Simulation summary

NbCoSi in F-43m, +1.5% uniaxial deformation along [111]
functional: DFT (LDA)
calculated band gap: 0.83 eV

antiperovskite Cr3PtN
functional: DFT-HSE06
remark: not the ground state; doubtful
calculated band gap: 0.00 eV

HfZrSn2S8 in C2/m
functional: HSE06+D3(BJ)
calculated band gap: 0.64 eV

CdZn3Se4 in R3m, (11-20) in-plane biaxial strain of +1.2%
functional: DFT-r2SCAN
calculated band gap: 1.24 eV
experimental value: CdZn3Se4 (alloy, F-43m): band gap = 2.46 eV (film, 15 K, photoluminescence)

γ-InSe in R3m
functional: PBEsol+D3
calculated band gap: 0.22 eV
experimental value: band gap = 1.25 eV (γ, single crystal, 298 K, PL peak energy, exfoliated multilayer flake about 20 nm thick, photoluminescence)

BiInF6 in R-3
functional: DFT-r2SCAN
calculated band gap: 4.81 eV

Zn2SnSiAs4 in I-42m, (001) in-plane biaxial strain of -1.6%
functional: HISS
calculated band gap: 1.17 eV

NaLaSSe in R3m
functional: r²SCANh
calculated band gap: 3.24 eV

LaSc2Al3N6 in P3m1
functional: DFT-HSE06
calculated band gap: 0.00 eV

ZrSiO4 in I-4m2
functional: DD-r²SCANH
calculated band gap: 8.92 eV
experimental value: ZrSiO4 (phase not stated): band gap = 6.5 eV

MnMoN2 in P6_3/mmc
functional: AM05
remark: not the ground state
calculated band gap: 0.00 eV

Co2Al3 in P-3m1
functional: HISS
calculated band gap: 0.00 eV